Zr2TiC (space group P63/mmc)
functional: GGA-PBEsol
volume: 16.9 Å³ per atom

rhombohedral ordered In₀.₅Al₀.₅N (space group No. 160)
functional: GGA-PBE
volume: 13.3 Å³ per atom

orthorhombic Ba₂TiSnO₆ (space group No. 25)
functional: MACE-MPA-0 (machine-learned potential)
volume: 14.0 Å³ per atom

monoclinic ordered In₀.₅Ga₀.₅BN₂ (space group No. 6)
functional: DFT-LDA
volume: 10.3 Å³ per atom

tetragonal CoNi₂GeAl₂ (space group No. 99), [110] axis strained uniaxially by +2.4%
functional: PET-OMat-S (machine-learned potential)
volume: 12.2 Å³ per atom

orthorhombic ZnBi (space group No. 61), +4.5% equibiaxial strain in (001)
functional: PET-MAD-S 1.6 (machine-learned potential)
volume: 28.2 Å³ per atom
experiment: unstrained ZnBi (P63mc): volume 33.44 Å³/atom (diffraction)

RuO2 (space group P42/mnm)
functional: r²SCAN
volume: 10.4 Å³ per atom
experiment: volume 10.46 Å³/atom (diffraction)

NaCa2LaTi4O12 (space group P-42m), +1.6% biaxial strain in the (100) plane
functional: GGA-PBE
volume: 11.9 Å³ per atom

R8 silicon (space group No. 148), P = 7.5 GPa
functional: PET-OMAD-S (machine-learned potential)
volume: 16.3 Å³ per atom
experiment: Si (Fd-3m) at ambient pressure: volume 20.02 Å³/atom (298 K, diffraction)

trigonal TaMoN (space group No. 156)
functional: SevenNet-l3i5 (machine-learned potential)
volume: 12.8 Å³ per atom
experiment: TaMoN (P4/nmm): volume 12.34 Å³/atom (diffraction)

hexagonal gallium phosphide (space group No. 194)
functional: optB88-vdW
volume: 25.2 Å³ per atom
experiment: GaP (F-43m): volume 20.24 Å³/atom (diffraction)

AuCu3-type ScGa₃
functional: r²SCAN
volume: 17.0 Å³ per atom
experiment: volume 17.17 Å³/atom (diffraction)

hcp magnesium, -2% equibiaxial strain in (0001)
functional: PW91
volume: 22.3 Å³ per atom
experiment: unstrained Mg (P63/mmc): volume 23.79 Å³/atom (diffraction)

monoclinic Ru₂PbSi (space group No. 4)
functional: GGA-PBEsol
volume: 15.9 Å³ per atom

orthorhombic FePtPdNi (space group No. 47), P = 4 GPa
functional: GGA-PBE
volume: 13.4 Å³ per atom

alpha-tungsten
functional: GGA-PBE
volume: 16.1 Å³ per atom
experiment: volume 15.85 Å³/atom (diffraction)

NiCu2Al3 (space group Fmm2)
functional: GGA-PBEsol
volume: 13.4 Å³ per atom

monoclinic AuFeV₂O₈ (space group No. 11)
functional: PBE+U
volume: 12.2 Å³ per atom

hexagonal ZrWGe₂ (space group No. 187)
functional: r²SCAN
volume: 18.5 Å³ per atom

trigonal GaAl₃In₂N₆ (space group No. 156)
functional: GGA-PBE
volume: 12.6 Å³ per atom

RbH8GaN4 (space group P4/n)
functional: SevenNet-l3i5+D3(BJ) (machine-learned potential)
volume: 10.3 Å³ per atom

monoclinic ordered Hf₀.₅Zr₀.₅O₂ (space group No. 7), [100] axis strained uniaxially by -0.5%
functional: GGA-PBE
volume: 11.9 Å³ per atom

tetragonal SrPbZr₂O₆ (space group No. 121), [100] axis strained uniaxially by +1%
functional: GGA-PBEsol
volume: 13.9 Å³ per atom

GeSnO4 (space group Cmmm)
functional: DFT-LDA
volume: 10.5 Å³ per atom

LuIn3 (space group Pm-3m)
functional: GGA-PBE
volume: 24.4 Å³ per atom
experiment: volume 23.59 Å³/atom (diffraction)

hexagonal titanium diboride, -1% equibiaxial strain in (11-20)
functional: RPBE
volume: 8.6 Å³ per atom
experiment: unstrained TiB2 (P6/mmm): volume 8.55 Å³/atom (diffraction)

CuInW2O8 (space group P2), -2% uniaxial strain along [001]
functional: GGA-PBE
volume: 12.1 Å³ per atom
experiment: unstrained CuInW2O8 (C2/c): volume 11.68 Å³/atom (diffraction)

orthorhombic InB₂N₃ (space group No. 42)
functional: r2SCAN+rVV10
volume: 10.8 Å³ per atom

Cu2CoSn (space group Fm-3m), at 2 GPa
functional: MACE-MPA-0 (machine-learned potential)
volume: 13.7 Å³ per atom

cubic gadolinium hexaboride (space group No. 221), P = 2.5 GPa
functional: MACE-MPA-0 (machine-learned potential)
volume: 9.8 Å³ per atom
experiment: GdB6 (Pm-3m) at ambient pressure: volume 9.93 Å³/atom (diffraction)

cubic cobalt aluminide (space group No. 198), +3.6% equibiaxial strain in (111)
functional: PET-OMat-S (machine-learned potential)
volume: 12.6 Å³ per atom

cubic iron(II) oxide (space group No. 225)
functional: GGA-PBEsol
volume: 9.6 Å³ per atom
experiment: volume 10.12 Å³/atom (298 K, diffraction)